Crystal	Space group	Case	Method	Remark	Result	expt.
Ti3AlC2	P63/mmc	-0.75% biaxial strain in the (0001) plane	PBEsol	-	strain component in the direction normal to (0001) 0.360 %	-
lithium calcium hexafluoroaluminate (LiCaAlF6)	P-31c, no. 163	-1.5% isotropic strain within the (0001) plane	PET-OMat-S (machine-learned potential)	-	volume per atom 11.9 Å³ per atom	unstrained LiCaAlF6 (P-31c): volume = 11.63 Å³/atom (diffraction)
6H-SiC	P63mc	-1% biaxial strain in the (0001) plane	PBEsol	doubtful: the result may have an error that comes from the set-up or the analysis	conduction-band effective mass 0.63 m_0	unstrained SiC (6H, P63mc): electron mass = 0.69 m_e
ScTaGa2	Pmmm, no. 47	-	MACE-MPA-0 (machine-learned potential)	without LO-TO splitting	ω_max(Γ) 217 cm^-1	-
PdSe	P42/m	-	MACE-MPA-0 (machine-learned potential)	-	formation energy -0.33 eV/atom	-
CaMgMn2Bi4	Pmm2, no. 25	-	LDA	-	net magnetization 0.00 μ_B/atom	-
MoVN2	Pmm2, no. 25	-	WC	-	electronic DOS in a window of about ±0.2 eV centered on the Fermi energy 0.473 states/eV per atom; mean carrier speed at the Fermi energy 3.790 10⁵ m/s	-
ordered Mg0.5Cd0.5O	P4/mmm, no. 123	-	PBE	-	formation energy -1.73 eV/atom	-